Computed values

SnWO4 (P21/c) by DFT-r2SCAN (remark: without LO-TO splitting) => highest phonon wavenumber at q = 0 (without LO–TO splitting) 873 1/cm [experiment: SnWO4 (Pnna): highest zone-centre phonon = 778 cm⁻¹ (powder, micro-Raman spectroscopy)]
orthorhombic strontium zirconium trioxide (Cmcm) by DFT-r2SCAN (remark: has imaginary modes; without LO-TO splitting) => highest phonon wavenumber at q = 0 (without LO–TO splitting) 799 1/cm
Zr₂InC MAX phase (P6₃/mmc) by DFT-r2SCAN (remark: without LO-TO splitting) => highest phonon wavenumber at q = 0 (without LO–TO splitting) 565 1/cm
β-Zr₂N₂S by DFT-r2SCAN (remark: without LO-TO splitting) => highest phonon wavenumber at q = 0 (without LO–TO splitting) 646 1/cm
cubic vacancy-ordered double perovskite rubidium hexaiodostannate(IV) by r2SCAN+rVV10 (remark: has imaginary modes; without LO-TO splitting) => highest phonon wavenumber at q = 0 (without LO–TO splitting) 166 1/cm
rhombohedral NaBa₃BiO₆ (R-3c) by DFT-r2SCAN (remark: without LO-TO splitting) => highest phonon wavenumber at q = 0 (without LO–TO splitting) 555 1/cm
orthorhombic AgP₂O₆ (Cmcm) by DFT-r2SCAN (remark: without LO-TO splitting) => highest phonon wavenumber at q = 0 (without LO–TO splitting) 1206 1/cm
orthorhombic BaMg₂O₃ (Immm) by DFT-r2SCAN (remark: without LO-TO splitting) => highest phonon wavenumber at q = 0 (without LO–TO splitting) 526 1/cm
ZrCl3 (C2/m) by r2SCAN+rVV10 (remark: without LO-TO splitting) => highest phonon wavenumber at q = 0 (without LO–TO splitting) 348 1/cm
trigonal In₃SeF₇ (P3m1) by r2SCAN+rVV10 (remark: without LO-TO splitting) => highest phonon wavenumber at q = 0 (without LO–TO splitting) 459 1/cm
hexagonal YZn₃N₃ (P6₃/mmc) by DFT-r2SCAN (remark: without LO-TO splitting) => highest phonon wavenumber at q = 0 (without LO–TO splitting) 627 1/cm
Ba3Te2Se (P-3m1) by r2SCAN+rVV10 (remark: without LO-TO splitting) => highest phonon wavenumber at q = 0 (without LO–TO splitting) 141 1/cm